{"compound": "calcium iron fluoride (CaFeF5)", "space_group": "C2/c, no. 15", "system": "compare: mixture", "method": "GGA-PBE", "DFT-PBE atomic volume [A^3/atom]": 15.03, "formation energy (DFT-PBE) [eV atom⁻¹]": -2.927, "largest atom-resolved magnetic moment from GGA-PBE [μB]": 3.85, "measured": "CaFeF5 (P21/c): volume = 14.11 Å³/atom (diffraction)"}
{"compound": "VP2O7", "space_group": "Cm", "method": "GGA-PBE", "ρ [g/cm3]": 3.90, "E_hull (compound itself excluded from the hull) [meV/atom]": 348, "cohesion energy [eV atom⁻¹]": 5.27}